Computed values

Measurements on AlF3 (R-3c) find a band gap of 11.0 eV (approximate value). α-AlF<sub>3</sub> was studied in HSE06 hybrid DFT, where its calculated minimum direct band gap equals 10.51 eV.

MgB2O4 (space group I422) was studied in HSE06 hybrid DFT, where its calculated minimum direct band gap equals 7.78 eV.

Within HSE06 hybrid DFT, NbHf<sub>2</sub>O<sub>6</sub> (space group P2<sub>1</sub>/c, No. 14) is found to have a calculated minimum direct band gap of 1.32 eV and a theoretical density of 8.88 g/cc.

Within HSE06 hybrid DFT, ZrKCs<sub>2</sub>SF<sub>5</sub> (space group I4mm, No. 107) is found to have a calculated minimum direct band gap of 4.80 eV and a calculated band gap including spin-orbit coupling of 4.79 eV.

Within HSE06 hybrid DFT, ZnHgMg<sub>2</sub>Te<sub>4</sub> (space group I-4, No. 82) is found to have a calculated minimum direct band gap of 2.12 eV.

Within r²SCAN+U, VMoSiO5 (space group C2/c) is found to have a calculated minimum direct band gap of 1.73 eV.

Within HSE06 hybrid DFT, VCd<sub>4</sub>Na<sub>3</sub>S<sub>8</sub> (space group P-4, No. 81) is found to have a calculated minimum direct band gap of 1.88 eV and a calculated band gap including spin-orbit coupling of 1.86 eV.

Within HSE06 hybrid DFT, IrMg<sub>3</sub>O<sub>6</sub> (space group R-3, No. 148) is found to have a calculated minimum direct band gap of 2.05 eV.

Within PBE0, Ag2CuF6 (space group P21/c) is found to have a calculated minimum direct band gap of 3.52 eV, a theoretical density of 5.26 g/cc and an E<sub>hull</sub> (compound itself excluded from the hull) of 27 meV atom⁻¹.

Within r²SCAN+rVV10, Cu2SnO5 (space group C2/c) is found to have a calculated minimum direct band gap of 0.87 eV.

Within r2SCAN meta-GGA, NiBi<sub>2</sub>SrSe<sub>5</sub> (space group Cmcm, No. 63) is found to have a calculated minimum direct band gap of 0.70 eV.

Be<sub>13</sub>Si<sub>3</sub>B<sub>6</sub>C<sub>2</sub> (space group I-43m, No. 217) was studied in HSE06 hybrid DFT, where its calculated minimum direct band gap equals 0.94 eV.

Within HSE06 hybrid DFT, CoAlB<sub>3</sub>O<sub>8</sub>H (space group Fmm2, No. 42) is found to have a calculated minimum direct band gap of 4.53 eV.

Ni<sub>2</sub>SiS<sub>4</sub> (space group Fd-3m, No. 227) was studied in HSE06 hybrid DFT, where its calculated minimum direct band gap equals 1.97 eV.

Within HSE06 hybrid DFT, Fe<sub>3</sub>Tl<sub>2</sub>CsO<sub>6</sub> (space group P321, No. 150) is found to have a calculated minimum direct band gap of 3.91 eV.

HfSrF<sub>6</sub> (space group Fm-3m, No. 225) was studied in r2SCAN meta-GGA, where its calculated minimum direct band gap equals 8.05 eV.

Within r²SCAN+rVV10, SbAsTe<sub>3</sub> (space group C2/m, No. 12) is found to have a calculated minimum direct band gap of 0.43 eV.

Sb<sub>3</sub>Te<sub>7</sub> (space group C2, No. 5) was studied in r²SCAN+rVV10, where its calculated minimum direct band gap equals 0.25 eV.

Measurements on BeO (P63mc) find a band gap of 10.6 eV. Within HSE06 hybrid DFT, zinc-blende BeO is found to have a calculated minimum direct band gap of 9.52 eV.

PtInS4 (space group P-3) was studied in r²SCAN+rVV10, where its calculated minimum direct band gap equals 0.35 eV.

Cu<sub>3</sub>Si<sub>4</sub>O<sub>12</sub>H<sub>2</sub> (space group P-1, No. 2) was studied in r²SCAN+U+rVV10, where its calculated minimum direct band gap equals 2.31 eV.

Within r2SCAN meta-GGA, HfAu<sub>2</sub>O<sub>5</sub> (space group P-1, No. 2) is found to have a calculated minimum direct band gap of 1.22 eV.

Measurements on NaTaO3 (Pnma) find an optical gap of 4.0 eV (at room temperature, from the onset of optical absorption). Measurements on NaTaO3 (orthorhombic, Pnma) find a band gap of 4.1 eV (direct). Measurements on NaTaO3 (perovskite type, Pnma) find a density of 7.119 g/cm³ (X-ray cell volume). Within r²SCANh, NaTaO3 (space group Fd-3m) is found to have a calculated minimum direct band gap of 4.40 eV, a calculated band gap including spin-orbit coupling of 4.03 eV, a theoretical density of 5.98 g/cc and an E<sub>hull</sub> (compound itself excluded from the hull) of 106 meV atom⁻¹.

Within HSE06 hybrid DFT, Fe<sub>2</sub>BaO<sub>4</sub> (space group P6<sub>3</sub>, No. 173) is found to have a calculated minimum direct band gap of 4.62 eV.